Formula, Symmetry, System, measured, Method, Remark, Result
TiNbCrN3, No. 164, "P-3m1 ordering, 33% unlike pairs", -, PET-OMat-S (machine-learned potential), -, VRH shear modulus G 119.9 GPa; isotropic Young's modulus in the Voigt–Reuss–Hill (VRH) scheme 311.4 GPa; highest Gamma-point phonon wavenumber of the calculated cell 571.4 cm^-1; energy per atom referenced to the P3m1 atomic arrangement 1.881 meV atom⁻¹; ν_VRH 0.298; longitudinal sound speed in the polycrystalline material 7.916 km/s
CsAg2I3, Cmcm, -, -, PBEsol, without LO-TO splitting, ω_max(Γ) 153 cm^-1
ZrTaC2, No. 166, -, -, PBEsol, -, mean density of states in a window of roughly ±0.4 eV centred on EF 0.279 states/eV per atom
TaVO5, No. 11, pressure: 10 GPa, -, PBEsol, -, calculated E_gap 1.63 eV
SnSiO4, No. 119, -, -, LDA, -, enthalpy of formation -2.40 eV per atom
HfGeSn2O8, Pmm2, -, -, r²SCAN+rVV10, -, density 7.835 g/cc; mean nearest-neighbour (NN) spacing 1.972 Å; cell parameter a 3.422 Å; lattice parameter b 3.531 Å; c 10.81 Å; average distance from the Sn site to its 4 nearest neighbors 1.993 Å
Sn4C3Ge, No. 25, -, -, LDA, -, mean atomic volume 17.9 Å³ per atom
BeBi3PS4, No. 215, -, -, PBE, -, enthalpy of formation -0.18 eV per atom
Al7PAs6, Imm2, "+1% biaxial strain in the (001) plane, other dimensions held", -, PET-OMat-S (machine-learned potential), -, E_strained − E_unstrained 2.232 meV atom⁻¹; mean biaxial stress (tension positive) 1.508 GPa
rock-salt cesium bromide, No. 225, -, CsBr (Pm-3m): band gap = 7.3 eV, HSE06, -, calculated E_gap 5.40 eV
YAlO3, R32, +2% biaxial strain in the (0001) plane, -, HSE06@PBE, -, calculated smallest direct gap 5.573 eV
LiScF4, R-3m, -, -, PBE, -, enthalpy of formation -3.49 eV per atom
Mn5O8, No. 12, -, "a = 10.34, b = 5.72, c = 4.85 Å (powder X-ray diffraction, on the paper's own axes), density = 4.85 g/cm³ (monoclinic, 293 K)", PBEsol, doubtful: this method may have relaxed the cell to another structure than the given one, cell parameter a 9.566 Å; lattice parameter b 5.658 Å; c 4.857 Å; density 5.152 g/cc; mean nearest-neighbour (NN) spacing 1.886 Å; conventional unit cell angle β 99.14 °
KTlAl2F8, No. 65, (001) in-plane biaxial strain of -1%, -, PBEsol, doubtful, hole effective mass (harmonic mean over directions) 1.465 m₀
Ti3VC4, No. 221, -, -, SevenNet-0 (machine-learned potential), -, bulk modulus K 316 GPa
WMo3Te8, No. 44, "ε_[001] = -0.5%, uniaxial", -, rev-vdW-DF2, -, cell parameter a 3.539 Å; lattice parameter b 28.16 Å; c 6.093 Å; density 8.163 g/cc; mean nearest-neighbour (NN) spacing 2.729 Å; shortest Mo–neighbor distance in the first coordination shell 2.728 Å